Crystal & Space group & System & Method & Remark & Result & experiment \\
\hline
Hf3ScGe4Sb4 & Fmm2 & - & r2SCAN & - & lattice constant a 7.596 Å; lattice constant b 7.599 Å; lattice constant c 17.31 Å; density 9.026 g/cm³; mean distance to the nearest neighbour 2.830 Å & - \\
InAl$_5$P$_2$As$_4$ & P3m1, No. 156 & ε_[1$\bar{1}$00] = +2%, uniaxial & HSE06 & - & lattice constant a 4.065 Å; lattice constant c 19.64 Å; density 3.660 g/cm³; mean distance to the nearest neighbour 2.442 Å; shortest distance from In to its first shell of neighbours 2.554 Å; longest distance from In to its first shell of neighbours 2.559 Å & - \\
Zr$_4$N$_3$O & Cmmm, No. 65 & - & r2SCAN & - & lattice constant a 6.491 Å; lattice constant b 9.193 Å; lattice constant c 3.249 Å; density 7.244 g/cm³; mean distance to the nearest neighbour 2.259 Å & - \\
Zr3AlN & Cmcm & +1.5% uniaxial strain along [001] & r2SCAN & - & lattice constant a 3.361 Å; lattice constant b 11.49 Å; lattice constant c 9.123 Å; density 5.930 g/cm³; mean distance to the nearest neighbour 2.399 Å; shortest distance from Zr to its first shell of neighbours 2.257 Å & Zr3AlN (Cmcm): a = 3.369, b = 11.498, c = 8.982 Å (single crystal, single-crystal X-ray diffraction, on the paper's own axes) \\
CdPb$_4$S$_3$Se$_2$ & I4/mmm, No. 139 & ε_[001] = -1.2%, uniaxial & HSE06 & - & lattice constant a 4.269 Å; lattice constant c 29.28 Å; density 7.439 g/cm³; mean distance to the nearest neighbour 2.746 Å; shortest distance from Se to its first shell of neighbours 2.673 Å; longest distance from Se to its first shell of neighbours 3.245 Å & - \\
CuBaSO & Pmmm, No. 47 & - & r2SCAN & - & lattice constant a 4.143 Å; lattice constant b 4.363 Å; lattice constant c 4.453 Å; density 5.135 g/cm³; mean distance to the nearest neighbour 2.400 Å; shortest distance from S to its first shell of neighbours 2.182 Å & - \\
MoNb$_2$Te$_6$ & C2/m, No. 12 & biaxial ε$_∥$ = +0.5%, (100) plane & r2SCAN+D3(BJ) & - & lattice constant a 17.49 Å; lattice constant b 3.653 Å; lattice constant c 8.119 Å; density 7.209 g/cm³; mean distance to the nearest neighbour 2.724 Å; shortest distance from Nb to its first shell of neighbours 2.648 Å & - \\
body-centered cubic vanadium & - & biaxial ε$_∥$ = -1%, (111) plane & r2SCAN & - & lattice constant a 2.980 Å; density 6.398 g/cm³; mean distance to the nearest neighbour 2.565 Å; shortest distance from V to its first shell of neighbours 2.565 Å; longest distance from V to its first shell of neighbours 2.625 Å; strain normal to the (111) plane 1.606 % & unstrained V (bcc, Im-3m): density = 5.96 g/cm³ (293 K); unstrained V (cubic, Im-3m): a = 3.04 Å \\
W$_3$Se$_2$Te$_4$ & P3m1, No. 156 & ε_[1$\bar{1}$00] = +0.8%, uniaxial & r2SCAN+rVV10 & - & lattice constant a 3.477 Å; lattice constant c 21.50 Å; density 9.042 g/cm³; mean distance to the nearest neighbour 2.664 Å; shortest distance from Se to its first shell of neighbours 2.569 Å; longest distance from Se to its first shell of neighbours 2.577 Å & - \\
Cr3Au5 & Cmmm & +1.5% biaxial strain in the (001) plane & PBEsol & not the ground state & lattice constant a 7.328 Å; lattice constant b 8.571 Å; lattice constant c 4.204 Å; density 14.35 g/cm³; mean distance to the nearest neighbour 2.749 Å; shortest distance from Cr to its first shell of neighbours 2.670 Å & - \\
RhC$_6$N$_6$H$_3$ & P$\bar{3}$1m, No. 162 & biaxial ε$_∥$ = +1.2%, (0001) plane & HSE06 & - & lattice constant a 6.794 Å; lattice constant c 5.581 Å; density 1.950 g/cm³; mean distance to the nearest neighbour 1.224 Å; shortest distance from C to its first shell of neighbours 1.149 Å; longest distance from C to its first shell of neighbours 1.149 Å & unstrained RhC6N6H3 (trigonal, P-31m): a = 6.56, c = 5.89 Å \\
hexagonal CsIrS2 & P63/mmc & - & r2SCAN & - & lattice constant a 3.761 Å; lattice constant c 14.60 Å; density 7.228 g/cm³; mean distance to the nearest neighbour 2.661 Å & - \\
CrB-type manganese monoboride & - & biaxial ε$_∥$ = +0.8%, (010) plane & PBEsol & - & lattice constant a 2.936 Å; lattice constant b 7.497 Å; lattice constant c 2.959 Å; density 6.705 g/cm³; mean distance to the nearest neighbour 1.981 Å; shortest distance from Mn to its first shell of neighbours 2.155 Å & MnB (Cmcm): a = 3.01, b = 7.639, c = 2.942 Å (single crystal, single-crystal X-ray diffraction, on the paper's own axes); unstrained MnB (Pnma): density = 6.2 g/cm³ (288 K) \\
Sc2Ga3 & Immm & - & r2SCAN & - & lattice constant a 3.893 Å; lattice constant b 5.706 Å; lattice constant c 8.423 Å; density 5.309 g/cm³; mean distance to the nearest neighbour 2.653 Å; shortest distance from Ga to its first shell of neighbours 2.463 Å & - \\
ZnCdSSe & P6$_3$mc, No. 186 & - & HSE06 & - & lattice constant a 4.093 Å; lattice constant c 13.39 Å; density 4.937 g/cm³; mean distance to the nearest neighbour 2.426 Å; shortest distance from Cd to its first shell of neighbours 2.531 Å; longest distance from Cd to its first shell of neighbours 2.654 Å & - \\
hcp Ru & P63/mmc & -0.75% uniaxial strain along [11-20] & r2SCAN & - & lattice constant a 2.708 Å; lattice constant c 4.269 Å; density 12.44 g/cm³; mean distance to the nearest neighbour 2.642 Å; shortest distance from Ru to its first shell of neighbours 2.642 Å; longest distance from Ru to its first shell of neighbours 2.708 Å & unstrained Ru (hcp, P63/mmc): a = 2.706, c = 4.282 Å; unstrained Ru (hexagonal close packed, P63/mmc): density = 12.2 g/cm³ \\
Cd$_4$ZnS$_4$Se & P1, No. 1 & ε_[010] = -0.5%, uniaxial & HSE06 & - & lattice constant a 5.861 Å; lattice constant b 7.104 Å; lattice constant c 7.167 Å; density 4.816 g/cm³; mean distance to the nearest neighbour 2.463 Å; shortest distance from S to its first shell of neighbours 2.357 Å & - \\
Al$_5$InN$_6$ & P3m1, No. 156 & biaxial ε$_∥$ = -3%, (0001) plane & r2SCAN & - & lattice constant a 3.074 Å; lattice constant c 15.69 Å; density 4.316 g/cm³; mean distance to the nearest neighbour 1.890 Å; shortest distance from In to its first shell of neighbours 2.047 Å; longest distance from In to its first shell of neighbours 2.177 Å & - \\
C4H5N3O2 & P1 & at 6 GPa & r2SCAN+D3(BJ) & - & lattice constant a 3.396 Å; lattice constant b 5.328 Å; lattice constant c 6.040 Å; density 1.990 g/cm³; mean distance to the nearest neighbour 1.167 Å; shortest distance from H to its first shell of neighbours 1.074 Å & C4H5N3O2 (P1): a = 3.898, b = 5.723, c = 6.267 Å (single crystal, 104.8 K, single-crystal X-ray diffraction, on the paper's own axes) \\
tetragonal platinum(II) sulfide & - & biaxial ε$_∥$ = -0.75%, (001) plane & r2SCAN & - & lattice constant a 3.470 Å; lattice constant c 6.148 Å; density 10.19 g/cm³; mean distance to the nearest neighbour 2.318 Å; shortest distance from S to its first shell of neighbours 2.318 Å; longest distance from S to its first shell of neighbours 2.318 Å & unstrained PtS (P42/mmc): density = 10.1 g/cm³; unstrained PtS (cooperite, P42/mmc): a = 3.47, c = 6.11 Å (298 K, X-ray diffraction) \\
Pb$_2$Sn$_4$STe$_5$ & P3m1, No. 156 & ε_[11$\bar{2}$0] = +3%, uniaxial & HSE06 & - & lattice constant a 4.542 Å; lattice constant c 21.55 Å; density 6.675 g/cm³; mean distance to the nearest neighbour 2.986 Å; shortest distance from S to its first shell of neighbours 2.635 Å; longest distance from S to its first shell of neighbours 3.281 Å & - \\
TaHfTeSSe$_2$ & C2/m, No. 12 & - & r2SCAN+D3(BJ) & - & lattice constant a 12.57 Å; lattice constant b 7.218 Å; lattice constant c 8.912 Å; density 7.636 g/cm³; mean distance to the nearest neighbour 2.597 Å; β of the conventional cell 133.3 ° & - \\
PbFeTi & Cmcm, No. 63 & - & PBEsol & - & lattice constant a 4.502 Å; lattice constant b 7.777 Å; lattice constant c 5.507 Å; density 10.71 g/cm³; mean distance to the nearest neighbour 2.648 Å & - \\
HgAsP & C2 & -2.4% uniaxial strain along [010] & PBEsol & - & lattice constant a 6.952 Å; lattice constant b 5.402 Å; lattice constant c 6.955 Å; density 8.044 g/cm³; mean distance to the nearest neighbour 2.455 Å; shortest distance from Hg to its first shell of neighbours 2.720 Å & - \\
Nb$_5$TaC$_6$ & R32, No. 155 & biaxial ε$_∥$ = -0.5%, (0001) plane & r2SCAN & - & lattice constant a 6.375 Å; lattice constant c 13.34 Å; density 7.613 g/cm³; mean distance to the nearest neighbour 2.122 Å; shortest distance from C to its first shell of neighbours 2.116 Å; longest distance from C to its first shell of neighbours 2.231 Å & - \\
Bi$_4$As$_3$Se & Pm, No. 6 & - & PBEsol & - & lattice constant a 7.253 Å; lattice constant b 4.165 Å; lattice constant c 7.555 Å; density 8.748 g/cm³; mean distance to the nearest neighbour 2.863 Å; β of the conventional cell 108.6 ° & - \\
Ni$_2$MgO$_4$ & I4$_1$/a, No. 88 & NSP calculation & PBEsol & - & lattice constant a 5.781 Å; lattice constant c 8.192 Å; density 4.990 g/cm³; mean distance to the nearest neighbour 1.940 Å & - \\
ZrAl$_2$BaO$_6$ & R32, No. 155 & at p = 3 GPa & r2SCAN & - & lattice constant a 5.318 Å; lattice constant c 13.05 Å; density 5.900 g/cm³; mean distance to the nearest neighbour 1.985 Å; shortest distance from Al to its first shell of neighbours 1.859 Å; longest distance from Al to its first shell of neighbours 2.000 Å & - \\
iron tetrafluoride & I$\bar{4}$2m, No. 121 & - & r2SCAN+D3(BJ) & doubtful: two programs disagree under rVV10 & lattice constant a 4.806 Å & - \\
La$_5$P$_4$Sb & C2/m, No. 12 & - & PBEsol & - & lattice constant a 14.25 Å; lattice constant b 4.276 Å; lattice constant c 10.55 Å; density 5.585 g/cm³; mean distance to the nearest neighbour 2.979 Å; β of the conventional cell 119.6 ° & - \\
CdSnAsSb & Cc & -2% uniaxial strain along [001] & r2SCAN & - & lattice constant a 9.007 Å; lattice constant b 9.071 Å; lattice constant c 7.488 Å; density 5.678 g/cm³; mean distance to the nearest neighbour 2.679 Å; shortest distance from As to its first shell of neighbours 2.625 Å & - \\
Ti7Mn2 & C2/m & - & r2SCAN & - & lattice constant a 10.08 Å; lattice constant b 3.040 Å; lattice constant c 9.598 Å; density 5.315 g/cm³; mean distance to the nearest neighbour 2.526 Å; β of the conventional cell 109.0 ° & - \\